Simulation summary

K2OsBr6 (space group Fm-3m), S substituting for Br, 16.7% S by WC (remark: doubtful: a missing or small moment may come from starting with too little spin, or none) -> spin polarization around the Fermi energy 32.48 %, net spin magnetisation per cell 1.014 Bohr magnetons, maximum site-projected spin moment 0.433 Bohr magnetons
HfZr3S6Se2 (space group #10), substitutional Ta impurity at the Zr site (Ta_Zr) (site 3 of 3), 1-in-6 replacement by HSE06+D3(BJ) (remark: doubtful: it includes the strain energy of another functional's geometry) -> substitution energy 2.29 eV
Cu2CdSnSSe3 (space group #8) by GGA-PBEsol -> calculated E_gap 0.00 eV
Y2TeSe (space group #194), substitutional I impurity at the Se site (I_Se), 1-in-8 replacement by HSE -> substitution energy 2.96 eV
Rh2WO6 (space group #136) by rev-vdW-DF2 -> calculated E_gap 0.00 eV
pyrochlore La2Ir2O7, substitutional F impurity at the O site (F_O) (next to 4 La), 1-in-28 replacement by GGA-PBEsol -> near-Fermi-level density of states (DOS, window half-width ≈ 0.4 eV) 0.399 states/eV per atom
Y6CSe5 (space group C2/m), neutral C interstitial, 36-atom cell, from the pure elements by PET-OMat-S (machine-learned potential) -> E_form -0.40 eV
CrNi2 (space group #139), (001) slab, 10.7 Å thick by r²SCAN -> near-Fermi-level density of states (DOS, window half-width ≈ 0.2 eV) 1.206 states/eV per atom
SrB6 (space group #221), (110) slab, 14.8 Å thick by TPSS -> work function φ 4.75 eV; vs experiment: SrB6 (Pm-3m): work function = 2.845 eV (polycrystal, thermionic effective work function)
Fe2Co (space group #139), (110) slab, 5.9 Å thick by GGA-PBEsol -> magnetic moment 2.38 μ_B/atom
NbMoSSe3 (space group Pmm2), neutral Mo-on-Nb antisite (next to 6 Se), 24-atom cell by GFN1-xTB (tight binding) -> near-Fermi-level density of states (DOS, window half-width ≈ 0.4 eV) 0.639 states/eV per atom
Sr2Ag2ZrS5 (space group C2/m), (010) surface, 3.9 Å film by DFT-LDA -> electron affinity 3.30 eV
MgCd3Se3Te (space group #156), (11-20) slab, 4.4 Å thick by GGA-PBEsol -> E_surf 0.28 J/m^2
HgZnSTe (space group P-4m2), Al substituting for Hg, 25% Al by HSE -> calculated widest gap in the density of states around EF 0.710 eV, calculated energy of the lowest unoccupied state relative to the highest occupied state 0.000 eV
CdHgTe2 (space group #156), substitutional Tl impurity at the Hg site (Tl_Hg), 1-in-9 replacement by optB86b-vdW (remark: doubtful) -> net spin magnetisation per cell 0.499 Bohr magnetons, maximum site-projected spin moment 0.078 Bohr magnetons
Ag5In (space group #155), substitutional Cd impurity at the In site (Cd_In), 1-in-4 replacement by GGA-PBEsol -> substitution energy 0.04 eV